Relaxed structures from a DFT study of Ge on Sb's site in Sb2S3 (Pnma)

They can include metastable forms and reference structures, such as a clean host or a free molecule. Learned potentials proposed many of the starting structures, and made any amorphous part.

A periodic cell (GeS72Sb47, atomic moments summing to 0.7 μB), relaxed in r2SCAN+rVV10:
120
Lattice="0 11.4668 -11.2231 0 -11.4668 -11.2231 -11.522 0 -11.2231" pbc="T T T"
S -11.52 -0.501 -29.825
Sb -11.515 3.218 -29.642
Sb -9.6 -1.165 -28.083
Sb -11.519 -4.549 -27.311
S -11.517 1.449 -27.006
S -7.677 1.444 -27.009
S -11.519 -2.287 -26.318
S -7.673 -2.288 -26.324
Sb -9.595 2.54 -25.741
S -9.598 -5.202 -25.559
S -9.603 6.266 -25.55
S -9.59 0.523 -24.218
S -5.73 0.514 -24.212
Sb -9.593 -3.177 -24.043
Sb -5.754 -3.188 -24.039
S -11.514 -7.838 -23.568
S -11.516 3.444 -23.454
S -7.664 3.44 -23.457
S -11.518 -4.253 -22.769
S -7.676 -4.279 -22.772
S -11.52 7.193 -22.763
S -7.684 7.185 -22.767
Ge -11.521 -9.939 -22.694
Sb -11.519 1.178 -22.472
Sb -7.646 1.171 -22.479
Sb -3.75 1.199 -22.444
Sb -9.605 -6.869 -21.728
Sb -9.592 4.562 -21.697
Sb -5.744 4.561 -21.702
S -9.593 -1.432 -21.404
S -5.751 -1.435 -21.403
S -1.916 -1.411 -21.405
S -9.603 10.057 -21.406
S -9.7 -9.178 -20.811
S -1.81 2.289 -20.816
S -9.591 2.297 -20.71
S -5.73 2.297 -20.708
Sb -11.518 -2.529 -20.143
Sb -7.672 -2.53 -20.141
Sb -3.821 -2.527 -20.147
Sb -7.696 8.94 -20.149
Sb -11.519 8.96 -20.145
S -11.516 -6.237 -19.95
S -3.813 5.198 -19.952
S -7.695 -6.266 -19.949
S -3.842 -6.255 -19.944
S -11.516 5.225 -19.948
S -7.668 5.213 -19.945
S -11.518 -0.508 -18.619
S -7.675 -0.513 -18.615
S -3.836 -0.515 -18.611
S -7.681 10.953 -18.613
Sb -7.691 -8.279 -18.424
Sb -11.514 3.197 -18.436
Sb -7.668 3.189 -18.442
Sb -3.816 3.191 -18.421
S -9.6 -3.435 -17.85
S -5.76 -3.435 -17.845
S -1.918 -3.432 -17.842
S -9.601 8.034 -17.843
S -5.758 8.034 -17.848
S -9.6 -7.167 -17.153
S -5.772 -7.201 -17.168
S -1.923 -7.175 -17.169
S -9.587 4.292 -17.169
S -5.739 4.268 -17.169
S -1.91 4.301 -17.151
Sb -9.598 -1.169 -16.869
Sb -5.759 -1.169 -16.86
Sb -1.916 -1.165 -16.859
Sb -5.759 10.299 -16.862
Sb -7.682 -4.555 -16.083
Sb -3.838 -4.554 -16.086
Sb -11.519 -4.548 -16.079
Sb -7.68 6.915 -16.088
Sb -3.836 6.914 -16.084
S -3.811 -10.049 -15.751
S -7.7 1.419 -15.754
S -3.835 1.443 -15.786
S -11.517 1.475 -15.808
S -11.52 -2.281 -15.099
S -7.681 -2.288 -15.1
S -3.843 -2.29 -15.099
S -3.836 9.181 -15.102
Sb -5.75 -8.944 -14.502
Sb -1.907 -8.883 -14.548
Sb -5.765 2.523 -14.504
Sb -1.919 2.539 -14.518
Sb -9.607 2.582 -14.547
S -5.762 -5.213 -14.334
S -1.919 -5.203 -14.335
S -5.757 6.256 -14.335
S -1.917 6.268 -14.328
S -5.783 0.515 -12.989
S -1.923 0.522 -12.996
S -1.773 -10.857 -12.922
S -9.74 0.611 -12.922
Sb -9.603 -3.179 -12.805
Sb -5.763 -3.19 -12.816
Sb -1.923 -3.177 -12.819
Sb -1.916 8.289 -12.804
S -3.824 -8.012 -12.236
S -3.847 3.441 -12.233
S -7.686 3.454 -12.236
S -3.839 -4.278 -11.548
S -3.834 7.185 -11.544
Sb -3.868 1.172 -11.255
Sb -7.763 1.199 -11.221
Sb -1.901 -6.867 -10.509
Sb -5.765 4.561 -10.478
Sb -1.915 4.562 -10.474
S -5.766 -1.434 -10.18
S -1.921 -1.432 -10.18
S -5.781 2.297 -9.485
S -1.921 2.298 -9.487
Sb -3.844 -2.529 -8.917
S -3.841 -0.511 -7.393
Sb -3.84 3.188 -7.217
S -1.917 -3.433 -6.628
Sb -1.918 -1.167 -5.647

A periodic cell (GeS36Sb23, charge +1), relaxed in r2SCAN+rVV10 with forces of up to 0.10 eV/Å left:
60
Lattice="0 0 -11.2231 0 -11.4668 0 -11.522 0 0" pbc="T T T"
Sb -7.775 -10.275 -11.106
Sb -5.69 -6.989 -10.506
Sb -1.852 -6.876 -10.482
Sb -9.536 -6.83 -10.445
S -5.778 -1.479 -10.155
S -1.95 -1.45 -10.153
S -9.617 -1.43 -10.145
S -1.555 -9.327 -9.807
S -9.746 -9.207 -9.671
S -5.794 -9.24 -9.458
Sb -7.709 -2.568 -8.91
Sb -3.846 -2.591 -8.913
Sb -0.012 -2.544 -8.898
S -3.733 -6.446 -8.716
S -11.495 -6.26 -8.688
S -7.697 -6.316 -8.684
S -3.849 -0.595 -7.352
S -7.685 -0.571 -7.349
S -0.007 -0.546 -7.345
Sb -7.672 -8.357 -7.238
Sb -11.476 -8.307 -7.153
Sb -3.801 -8.438 -7.119
S -9.6 -3.491 -6.581
S -5.763 -3.497 -6.576
S -1.912 -3.492 -6.582
S -5.724 -7.318 -5.983
S -9.567 -7.233 -5.887
S -1.906 -7.218 -5.899
Sb -9.606 -1.223 -5.616
Sb -5.769 -1.232 -5.604
Sb -1.93 -1.223 -5.617
Sb -11.512 -4.566 -4.823
Sb -7.67 -4.593 -4.833
Sb -3.825 -4.585 -4.829
S -0.019 -9.983 -4.582
S -3.822 -10.086 -4.533
S -7.752 -10.159 -4.402
S -11.518 -2.316 -3.827
S -7.671 -2.339 -3.839
S -3.853 -2.329 -3.839
Sb -1.946 -8.826 -3.427
Sb -9.628 -8.867 -3.327
Sb -5.795 -9.031 -3.195
S -5.749 -5.277 -3.08
S -9.591 -5.219 -3.07
S -1.912 -5.205 -3.071
S -5.707 -11.029 -1.723
S -1.749 -10.819 -1.684
Sb -5.742 -3.264 -1.561
Sb -9.573 -3.201 -1.555
S -9.925 -10.813 -1.548
Sb -1.911 -3.188 -1.544
S -11.508 -7.656 -1.252
S -7.649 -8.05 -0.986
S -3.848 -8.049 -0.97
Ge -0.105 -9.698 -0.426
S -11.503 -4.264 -0.269
S -7.67 -4.339 -0.276
S -3.802 -4.344 -0.277
Sb -3.8 -10.36 -0.044

A periodic cell (GeS36Sb23, charge +1), relaxed in HSE06:
60
Lattice="0 0 -11.2231 0 -11.4668 0 -11.522 0 0" pbc="T T T"
Sb -7.816 -10.17 -10.989
Sb -5.597 -6.966 -10.557
Sb -1.769 -6.92 -10.546
Sb -9.446 -6.804 -10.372
S -5.787 -1.458 -10.165
S -1.975 -1.469 -10.171
S -9.628 -1.446 -10.147
S -1.418 -9.373 -9.958
S -5.819 -9.194 -9.501
S -9.559 -9.079 -9.425
Sb -3.87 -2.552 -8.926
Sb -7.717 -2.528 -8.919
Sb -0.034 -2.515 -8.923
S -3.685 -6.513 -8.803
S -11.518 -6.3 -8.705
S -7.655 -6.228 -8.681
S -7.703 -0.565 -7.358
S -3.865 -0.599 -7.36
Sb -7.699 -8.3 -7.318
S -0.029 -0.564 -7.348
Sb -11.487 -8.304 -7.182
Sb -3.874 -8.409 -7.121
S -9.613 -3.465 -6.604
S -5.782 -3.471 -6.59
S -1.934 -3.47 -6.595
S -5.714 -7.246 -6.012
S -9.612 -7.286 -5.922
S -1.95 -7.234 -5.934
Sb -9.615 -1.226 -5.643
Sb -5.775 -1.232 -5.623
Sb -1.939 -1.227 -5.641
Sb -7.682 -4.57 -4.862
Sb -3.847 -4.555 -4.861
Sb -0.001 -4.55 -4.852
S -3.934 -10.047 -4.632
S -0.087 -9.954 -4.581
S -7.8 -10.186 -4.36
S -7.694 -2.34 -3.882
S -3.877 -2.324 -3.868
S -0.017 -2.321 -3.87
Sb -2.048 -8.76 -3.592
Sb -5.859 -9.032 -3.254
Sb -9.691 -8.903 -3.278
S -9.607 -5.201 -3.122
S -5.774 -5.24 -3.125
S -1.933 -5.185 -3.128
S -1.982 -10.823 -1.878
S -5.746 -10.984 -1.732
Sb -5.76 -3.27 -1.6
Sb -9.597 -3.234 -1.585
Sb -1.924 -3.223 -1.578
S -10.054 -10.759 -1.453
S -0.07 -7.66 -1.393
S -7.701 -8.043 -0.964
S -3.861 -8.039 -0.976
Ge -0.388 -9.719 -0.725
S -7.693 -4.312 -0.312
S -3.834 -4.33 -0.321
S -0.005 -4.269 -0.309
Sb -3.901 -10.365 -0.134

A periodic cell (GeS36Sb23, charge -1), relaxed in HSE06 with forces of up to 0.10 eV/Å left:
60
Lattice="0 0 -11.2231 0 -11.4668 0 -11.522 0 0" pbc="T T T"
Sb -9.631 -6.966 -10.538
Sb -1.883 -6.96 -10.529
Sb -5.757 -6.915 -10.442
S -5.783 -1.456 -10.148
S -9.611 -1.442 -10.145
S -1.952 -1.442 -10.145
S -9.592 -9.145 -9.469
S -5.76 -9.135 -9.458
S -1.928 -9.15 -9.478
Sb -7.704 -2.532 -8.906
Sb -3.856 -2.53 -8.907
Sb -0.018 -2.506 -8.906
S 0 -6.261 -8.773
S -7.674 -6.236 -8.755
S -3.839 -6.24 -8.755
S -7.689 -0.564 -7.357
S -3.854 -0.563 -7.357
S -0.01 -0.547 -7.356
Sb -11.506 -8.216 -7.225
Sb -7.667 -8.208 -7.241
Sb -3.822 -8.211 -7.233
S -9.604 -3.43 -6.602
S -5.761 -3.437 -6.588
S -1.918 -3.43 -6.601
S -9.594 -7.158 -5.96
S -1.897 -7.16 -5.954
S -5.741 -7.17 -5.939
Sb -9.611 -1.188 -5.624
Sb -5.771 -1.188 -5.621
Sb -1.931 -1.187 -5.624
Sb -11.512 -4.55 -4.859
Sb -7.67 -4.549 -4.869
Sb -3.833 -4.549 -4.868
S -7.705 -10.037 -4.559
S -3.861 -10.035 -4.554
S -0.021 -10.047 -4.532
S -7.686 -2.305 -3.888
S -3.841 -2.305 -3.885
S -0.002 -2.301 -3.886
Sb -5.785 -8.995 -3.298
Sb -9.625 -9.005 -3.246
Sb -1.938 -9.002 -3.247
S -9.596 -5.168 -3.123
S -5.754 -5.169 -3.13
S -1.91 -5.167 -3.123
S -9.624 -10.936 -1.707
S -5.771 -10.937 -1.735
S -1.908 -10.932 -1.707
Sb -9.585 -3.193 -1.589
Sb -5.746 -3.196 -1.592
Sb -1.903 -3.191 -1.591
S 0 -8.073 -0.979
S -7.691 -8.049 -1.01
S -3.842 -8.047 -1.011
S -11.504 -4.255 -0.335
S -7.663 -4.27 -0.345
S -3.823 -4.267 -0.346
Sb -7.746 -10.282 -0.022
Sb -3.788 -10.276 -0.015
Ge -0.013 -10.241 -0.013

A periodic cell (GeS36Sb23, net moment 1 μB), relaxed in HSE06:
60
Lattice="0 0 -11.2231 0 -11.4668 0 -11.522 0 0" pbc="T T T"
Sb -7.748 -10.278 -11.183
Sb -3.78 -10.278 -11.183
Sb -9.599 -6.907 -10.487
Sb -5.751 -6.94 -10.475
Sb -1.903 -6.908 -10.487
S -5.788 -1.46 -10.149
S -9.622 -1.436 -10.149
S -1.954 -1.446 -10.148
S -9.693 -9.184 -9.569
S -1.819 -9.188 -9.577
S -5.761 -9.171 -9.47
Sb -7.711 -2.527 -8.913
Sb -3.86 -2.533 -8.907
Sb -0.022 -2.505 -8.908
S -11.517 -6.274 -8.735
S -7.686 -6.298 -8.734
S -3.82 -6.311 -8.732
S -7.695 -0.567 -7.355
S -3.856 -0.569 -7.356
S -0.014 -0.55 -7.35
Sb -7.676 -8.273 -7.217
Sb -3.813 -8.28 -7.204
Sb -11.503 -8.248 -7.195
S -9.608 -3.442 -6.593
S -5.766 -3.445 -6.589
S -1.922 -3.442 -6.595
S -5.741 -7.25 -5.956
S -9.582 -7.2 -5.932
S -1.903 -7.202 -5.93
Sb -9.618 -1.198 -5.627
Sb -5.778 -1.201 -5.621
Sb -1.935 -1.197 -5.627
Sb -7.677 -4.559 -4.854
Sb -3.831 -4.558 -4.852
Sb -11.515 -4.547 -4.847
S -7.726 -10.074 -4.49
S -3.828 -10.075 -4.49
S -0.017 -10.009 -4.549
S -7.684 -2.317 -3.879
S -3.849 -2.315 -3.879
S -0.006 -2.307 -3.87
Sb -9.626 -8.938 -3.303
Sb -1.93 -8.938 -3.306
Sb -5.779 -9.025 -3.23
S -9.599 -5.178 -3.112
S -5.757 -5.196 -3.118
S -1.914 -5.176 -3.11
S -5.765 -10.958 -1.695
S -9.745 -10.852 -1.649
S -1.785 -10.853 -1.645
Sb -9.588 -3.204 -1.579
Sb -5.749 -3.224 -1.582
Sb -1.909 -3.202 -1.577
S -11.518 -7.856 -1.094
S -7.678 -8.051 -0.982
S -3.843 -8.052 -0.983
Ge -0.005 -9.945 -0.252
S -11.506 -4.256 -0.318
S -7.671 -4.283 -0.324
S -3.822 -4.284 -0.323

A periodic cell (GeS36Sb23, charge +1), relaxed in DD-RSH-CAM:
60
Lattice="0 0 -11.2231 0 -11.4668 0 -11.522 0 0" pbc="T T T"
Sb -7.815 -10.173 -10.992
Sb -5.599 -6.963 -10.555
Sb -1.771 -6.919 -10.548
Sb -9.448 -6.802 -10.372
S -5.788 -1.457 -10.169
S -1.976 -1.468 -10.175
S -9.629 -1.444 -10.152
S -1.42 -9.377 -9.957
S -5.816 -9.196 -9.498
S -9.561 -9.08 -9.422
Sb -3.872 -2.557 -8.927
Sb -7.719 -2.531 -8.921
Sb -0.034 -2.518 -8.925
S -3.684 -6.509 -8.8
S -11.52 -6.296 -8.703
S -7.654 -6.225 -8.679
S -7.703 -0.564 -7.36
S -3.866 -0.598 -7.361
S -0.029 -0.563 -7.35
Sb -7.698 -8.304 -7.319
Sb -11.487 -8.306 -7.18
Sb -3.874 -8.411 -7.119
S -9.612 -3.467 -6.604
S -5.782 -3.474 -6.59
S -1.933 -3.473 -6.595
S -5.715 -7.243 -6.008
S -9.61 -7.284 -5.919
S -1.949 -7.23 -5.931
Sb -9.616 -1.225 -5.641
Sb -5.775 -1.23 -5.623
Sb -1.939 -1.225 -5.64
Sb -7.682 -4.573 -4.863
Sb -3.847 -4.557 -4.861
Sb -0.001 -4.552 -4.853
S -3.934 -10.05 -4.635
S -0.088 -9.956 -4.585
S -7.802 -10.19 -4.364
S -7.694 -2.338 -3.882
S -3.877 -2.322 -3.867
S -0.017 -2.319 -3.869
Sb -2.048 -8.757 -3.592
Sb -5.86 -9.031 -3.256
Sb -9.69 -8.9 -3.282
S -9.607 -5.202 -3.12
S -5.774 -5.241 -3.123
S -1.932 -5.186 -3.126
S -1.98 -10.827 -1.878
S -5.748 -10.986 -1.732
Sb -5.76 -3.267 -1.599
Sb -9.597 -3.23 -1.584
Sb -1.923 -3.218 -1.576
S -10.051 -10.764 -1.455
S -0.069 -7.66 -1.395
S -7.701 -8.04 -0.964
S -3.862 -8.037 -0.978
Ge -0.385 -9.721 -0.724
S -7.693 -4.313 -0.309
S -3.833 -4.33 -0.317
S -0.004 -4.27 -0.305
Sb -3.898 -10.366 -0.13

A periodic cell (GeS36Sb23, charge -1), relaxed in DD-RSH-CAM:
60
Lattice="0 0 -11.2231 0 -11.4668 0 -11.522 0 0" pbc="T T T"
Sb -9.63 -6.965 -10.537
Sb -1.885 -6.959 -10.528
Sb -5.757 -6.914 -10.443
S -5.784 -1.454 -10.152
S -9.611 -1.439 -10.148
S -1.954 -1.438 -10.149
S -1.927 -9.152 -9.477
S -9.593 -9.148 -9.467
S -5.76 -9.138 -9.458
Sb -7.705 -2.536 -8.907
Sb -3.857 -2.534 -8.909
Sb -0.019 -2.508 -8.908
S 0 -6.258 -8.771
S -7.673 -6.232 -8.754
S -3.839 -6.237 -8.753
S -7.689 -0.563 -7.358
S -3.854 -0.562 -7.359
S -0.011 -0.545 -7.357
Sb -11.505 -8.218 -7.224
Sb -7.667 -8.211 -7.241
Sb -3.821 -8.214 -7.233
S -9.604 -3.434 -6.603
S -5.761 -3.441 -6.589
S -1.918 -3.433 -6.602
S -9.593 -7.156 -5.956
S -1.896 -7.158 -5.95
S -5.74 -7.168 -5.935
Sb -9.611 -1.187 -5.623
Sb -5.772 -1.188 -5.62
Sb -1.931 -1.187 -5.623
Sb -7.67 -4.55 -4.87
Sb -11.512 -4.55 -4.859
Sb -3.833 -4.55 -4.868
S -7.706 -10.039 -4.563
S -3.863 -10.037 -4.559
S -0.022 -10.049 -4.536
S -7.686 -2.301 -3.887
S -3.841 -2.301 -3.884
S -0.002 -2.298 -3.884
Sb -5.786 -8.993 -3.3
Sb -9.625 -9.003 -3.247
Sb -1.939 -9 -3.249
S -9.595 -5.169 -3.122
S -5.753 -5.171 -3.128
S -1.909 -5.169 -3.122
S -9.626 -10.938 -1.708
S -5.771 -10.94 -1.736
S -1.906 -10.934 -1.707
Sb -9.584 -3.189 -1.588
Sb -5.745 -3.193 -1.591
Sb -1.903 -3.187 -1.59
S 0 -8.072 -0.979
S -7.691 -8.046 -1.011
S -3.842 -8.045 -1.012
S -11.503 -4.257 -0.331
S -7.661 -4.273 -0.341
S -3.822 -4.27 -0.342
Sb -7.745 -10.283 -0.021
Sb -3.789 -10.277 -0.014
Ge -0.013 -10.244 -0.011

A periodic cell (GeS36Sb23, net moment 1 μB), relaxed in DD-RSH-CAM:
60
Lattice="0 0 -11.2231 0 -11.4668 0 -11.522 0 0" pbc="T T T"
Sb -7.749 -10.279 -11.183
Sb -3.779 -10.279 -11.182
Sb -9.598 -6.906 -10.487
Sb -5.751 -6.939 -10.476
Sb -1.904 -6.908 -10.486
S -5.789 -1.458 -10.153
S -9.623 -1.433 -10.153
S -1.956 -1.444 -10.151
S -9.694 -9.187 -9.568
S -1.817 -9.191 -9.576
S -5.761 -9.174 -9.468
Sb -7.712 -2.531 -8.914
Sb -3.86 -2.537 -8.908
Sb -0.023 -2.509 -8.909
S -11.517 -6.27 -8.733
S -7.686 -6.293 -8.732
S -3.821 -6.306 -8.73
S -7.696 -0.566 -7.356
S -3.856 -0.568 -7.357
S -0.014 -0.548 -7.352
Sb -7.676 -8.276 -7.216
Sb -3.812 -8.282 -7.203
Sb -11.502 -8.25 -7.194
S -9.607 -3.445 -6.593
S -5.765 -3.448 -6.59
S -1.922 -3.445 -6.596
S -5.74 -7.248 -5.952
S -9.581 -7.197 -5.929
S -1.903 -7.199 -5.927
Sb -9.619 -1.197 -5.626
Sb -5.779 -1.201 -5.62
Sb -1.936 -1.197 -5.626
Sb -7.677 -4.559 -4.854
Sb -3.831 -4.558 -4.853
Sb -11.515 -4.548 -4.848
S -0.018 -10.011 -4.554
S -7.726 -10.077 -4.495
S -3.829 -10.078 -4.495
S -7.685 -2.314 -3.879
S -3.85 -2.312 -3.878
S -0.007 -2.304 -3.869
Sb -9.627 -8.936 -3.304
Sb -1.931 -8.936 -3.307
Sb -5.78 -9.022 -3.231
S -9.598 -5.179 -3.11
S -5.756 -5.197 -3.116
S -1.914 -5.177 -3.109
S -5.765 -10.961 -1.696
S -9.746 -10.855 -1.651
S -1.783 -10.855 -1.646
Sb -9.587 -3.199 -1.578
Sb -5.748 -3.22 -1.581
Sb -1.908 -3.198 -1.576
S -11.518 -7.856 -1.094
S -7.678 -8.049 -0.983
S -3.843 -8.05 -0.984
S -11.505 -4.258 -0.315
S -7.67 -4.286 -0.32
S -3.821 -4.286 -0.32
Ge -0.005 -9.949 -0.248
